DFT results

According to WC, TiP-type ZrAs (P63/mmc) has a volume of 20.1 Å³ per atom. As measured, it has a volume of 20.16 Å³/atom (diffraction).
At the GGA-PBE level, W4Cu3 (Fmm2) shows a volume of 14.6 Å³ per atom.
According to PET-OMAD-S (machine-learned potential), InNa3Se2 (Pmmm) (at 1 GPa) has a volume of 29.9 Å³ per atom.
At the LDA level, InGaSe2Te (P3m1) shows a volume of 24.2 Å³ per atom.
According to LDA, C (Fd-3m) has a volume of 5.5 Å³ per atom. In experiments on C (Fd-3m), the volume is 5.67 Å³/atom (293 K, diffraction).
According to GGA-PBEsol, NaLi2F3 (Immm) (at 1.5 GPa) has a volume of 9.4 Å³ per atom.
At the PET-OMat-S (machine-learned potential) level, MgBe2As2 (P-3m1) shows a volume of 16.1 Å³ per atom.
According to GGA-PBEsol, YTaO4 (P-4m2) (at 2 GPa) has a volume of 11.1 Å³ per atom. In the lab, YTaO4 (P2/c) at ambient pressure shows a volume of 12.21 Å³/atom (diffraction).
According to PET-OMAD-S (machine-learned potential), GaAl2Sb3 (Cc) has a volume of 28.9 Å³ per atom.
According to PET-OMat-S (machine-learned potential), fcc Fe (Fm-3m) (remark: not the ground state) has a volume of 10.3 Å³ per atom. Measurements on it find a volume of 11.58 Å³/atom (diffraction).
At the GFN1-xTB (tight binding) level, SiGe7 (Pmm2) shows a volume of 24.0 Å³ per atom.
At the MACE-MPA-0+D3(BJ) (machine-learned potential) level, BaCaCu4O4 (I-4m2) shows a volume of 14.9 Å³ per atom.
At the GGA-PBE level, hexagonal LaCl3 (P63/m) (-1.6% biaxial strain in the (0001) plane) shows a volume of 26.8 Å³ per atom.
At the EAM (force field) level, Cu (I4/mmm) shows a volume of 11.8 Å³ per atom. When Cu (Fm-3m) is measured, the volume is 11.81 Å³/atom (diffraction).
According to r²SCAN, InGaAlSb3 (Cm) has a volume of 31.0 Å³ per atom.
According to GGA-PBEsol, TiNbN2 (P-6m2) has a volume of 10.0 Å³ per atom.